Computed values

- B20 RuSi, biaxially strained by -1% in the (111) plane: GAM atomic volume 12 A^3/atom
- Mg2CdSe3 (Cc): PBEsol+D3 (remark: doubtful: it includes the strain energy of another functional's geometry) E_f -1.0 eV per atom
- cubic LiHfPtAl (F-43m): DD-RSH-CAM calculated minimum vertical band gap 2.171 eV
- MgLaCuGa (F-43m): DFT-PBEsol atomic volume 21 A^3/atom
- monoclinic AlGe3C3N (Pm): DFT-PBEsol static k value 11
- WZ InP: PET-MAD-S 1.6 (machine-learned potential) (remark: without LO-TO splitting) highest phonon wavenumber at q = 0 (without LO–TO splitting) 322 cm-1 [observed: InP (zincblende, F-43m): highest zone-centre phonon 308.2 cm⁻¹ (4.2 K, quoted from earlier work)]
- Ca3Sc4O9 (R3): RS-DDH calculated minimum vertical band gap 6.549 eV
- rhombohedral KRhSe2 (R3m), biaxially strained by +3% in the (0001) plane: DFT-HSE06 lowest optical-branch frequency at the BZ center (negative for an imaginary mode) 94.66 cm-1
- rhombohedral Sb2Se3 (R-3c): PET-MAD-S 1.6 (machine-learned potential) lowest optical-branch frequency at the BZ center (negative for an imaginary mode) -29.41 cm-1
- cubic ordered Ti0.25Zr0.75 (Pm-3m): DFT-r2SCAN average DOS within approximately ±0.2 eV of the Fermi level 1.515 states/eV per atom, mean magnitude of the group velocity on the Fermi surface 3.929 10⁵ m/s, ħω_p (directional average) 5.838 eV, unscreened plasma energy in the basal plane 5.845 eV, ωp ∥ c 5.825 eV, bulk resistivity × MFP, directional mean 6.403 10⁻¹⁶ Ω m²
- Al3InS6 (R3): MACE-MPA-0 (machine-learned potential) atomic volume 19 A^3/atom
- monoclinic SrH2PbO2BrCl (Cm), uniaxially strained by +3% along [100]: r2SCANh calculated VBM–CBM gap 4.4 eV
- tetragonal Mg2CuAu4 (I4/mmm): PET-OMat-S (machine-learned potential) G_Hill 25.35 GPa, polycrystalline Young's modulus (Hill) 69.75 GPa, elastic tensor component C11 126.9 GPa, elastic tensor component C12 78.26 GPa, elastic tensor component C13 84.19 GPa, elastic tensor component C33 101.3 GPa
- monoclinic P2Te (P2_1/m): HSE06+D3(BJ) (remark: doubtful: it includes the strain energy of another functional's geometry) E_f 0.1 eV per atom
- orthorhombic TaNb2N5 (Cmc2_1): r2SCAN+SOC directional harmonic mean hole mass ⟨1/mh*⟩⁻¹ 0.565 m₀, mixing enthalpy with respect to Cmcm Ta3N5 and Cmcm Nb3N5 1.848 meV atom⁻¹
- Mg2HfZrN4 (P2/m), +3.6% biaxial strain in the (010) plane, other dimensions held: GLLB-SC calculated minimum vertical band gap 2.586 eV
- tetragonal WPtAg (P4/nmm), biaxially strained by +2.4% in the (001) plane: EAM (force field) atomic volume 16 A^3/atom
- orthorhombic SiO2 (Ibam), (010) biaxial strain, ε∥ = -3.6%, ε⊥ = 0: DFT-PBEsol lowest optical-branch frequency at the BZ center (negative for an imaginary mode) -82.88 cm-1, average ε∞ 2.525, zero-frequency electronic refractive index (directional average) 1.589 [observed: unstrained SiO2 (amorphous): refractive index 1.46 (glass); unstrained SiO2 (phase not stated): electronic permittivity 2.3 (from n squared)]
- monoclinic CsRbBi2S4 (C2), [100], [010] shear strain component = +3.6%: LAK calculated VBM–CBM gap 2.1 eV
- cubic CoAl (P2_13): DFT-r2SCAN density 6.066 g cm⁻³, mean NN distance 2.356 Å, unit-cell edge length a 4.548 Å, average bond length from Co to its 7 closest atoms 2.438 Å [observed: CoAl (B2, Pm-3m): density 6.14 g/cm³ (from lattice parameters)]
- orthorhombic Ti5Pd (Cmmm), uniaxially strained by +2% along [100]: BEEF-vdW atomic volume 17 A^3/atom
- Si2CSn (Fmm2), +1.5% biaxial strain in the (010) plane: PET-OMAD-S (machine-learned potential) atomic volume 19 A^3/atom
- cubic Ti6PdSn (Pm-3): PET-OMAD-S (machine-learned potential) G_Hill 55.08 GPa, polycrystalline Young's modulus (Hill) 143.8 GPa, elastic tensor component C11 208.1 GPa, elastic tensor component C12 80.57 GPa, elastic tensor component C44 49.94 GPa, VRH Poisson's ratio 0.305
- cubic AgScIrPt (F-43m): PET-MAD-S 1.6 (machine-learned potential) (remark: doubtful: the cell is unstable against strain in DFT) elastic tensor component C11 133.2 GPa, elastic tensor component C12 174.4 GPa, elastic tensor component C44 94.51 GPa